Calculated properties

RaGa2SiSe6 (P1, triclinic) was studied in OFR2, where its calculated largest Eg near the Fermi energy equals 2.412 eV and its calculated electronic gap between occupied and empty levels equals 2.412 eV.
Within r2SCAN+D3(BJ)-ATM, a substitutional bismuth impurity at the sulfur site (site 2 of 3) in Cd3Zn4S3Te4 (R3m, rhombohedral) (1/9 substitution) (remark: doubtful: the moment doesn't fit the electron count, so bands are partly filled on this k-mesh) is found to have a cell spin magnetic moment of 0.721 μB and a largest atomic spin magnetic moment of 0.153 μB.
Within HSE12, the (11-20) surface of LaCuS2 (P3m1, trigonal) (film 12.1 angstroms in thickness) is found to have a calculated smallest valence-to-conduction band gap at the same k-point of 3.101 eV.
Hf3ZrTi2Ag6 (Cmm2, orthorhombic) was studied in PBEsol, where its B0 equals 130 GPa.
The neutral nitrogen interstitial in RhBi4 (C2/m, monoclinic) (30-atom simulation cell) was studied in optB86b-vdW, where its density of electronic states g(E) within roughly 0.4 eV on either side of the Fermi level equals 0.518 states/eV per atom.
scheelite LaNbO4 was studied in r²SCAN, where its calculated bandgap equals 4.67 eV. When LaNbO4 (monoclinic fergusonite, C2/c) is measured, the band gap is 4.35 eV (powder, UV-vis diffuse reflectance).
The (100) surface of BaSe2S (P-421m) (14.1 Å film) was studied in r²SCAN, where its electron affinity χ equals 3.95 eV.
Within r²SCAN, a substitutional chlorine impurity at the fluorine site in RaMoF6 (R-3m, rhombohedral) (1/18 substitution) is found to have a cell spin magnetic moment of 6 μB and a largest atomic spin magnetic moment of 1.249 μB.
Within r²SCAN, HfSnZnN (Cmcm, orthorhombic) is found to have a B0 of 49 GPa.
Within r2SCAN+rVV10, a neutral O vacancy (next to 1 Ge) in Ba2FeGe2O7 (P-421m) (48-atom cell) is found to have a cell spin magnetic moment of 16 μB and a largest atomic spin magnetic moment of 3.440 μB.
Within PBEsol, a substitutional iodine impurity at the tellurium site (site 1 of 2) in Cd2Zn2SeTe3 (C2, monoclinic) (1/12 substitution) is found to have a ΔE_sub of 0.73 eV.
A substitutional copper impurity at the nickel site (next to 6 Au and 6 Ni) in Ni7Au2 (P-31m, trigonal) (1/21 substitution) was studied in PBEsol, where its density of electronic states g(E) within roughly 0.4 eV on either side of the Fermi level equals 1.415 states/eV per atom, its spin polarisation of the electronic states near the Fermi level equals -61.74 %, its cell spin magnetic moment equals 11.4 μB and its largest atomic spin magnetic moment equals 0.637 μB.
Within r²SCAN, CsNaZnS2 (C2/c, monoclinic) is found to have a cell volume per atom of 26.2 Å^3/atom.
Within PBEsol+D3, a substitutional germanium impurity at the aluminum site in In2AlN3 (P6_3mc, hexagonal) (1/8 substitution) (remark: doubtful: it includes the strain energy of another functional's geometry) is found to have a ΔE_sub of 2.81 eV.
Within r²SCAN, a substitutional silver impurity at the gold site in Au2Bi3 (P6_3/mmc, hexagonal) (1/12 substitution) is found to have a density of electronic states g(E) within roughly 0.4 eV on either side of the Fermi level of 0.376 states/eV per atom.
A substitutional tantalum impurity at the niobium site in monoclinic AlNbO4 (1/6 substitution) was studied in r²SCAN, where its ΔE_sub equals -0.51 eV.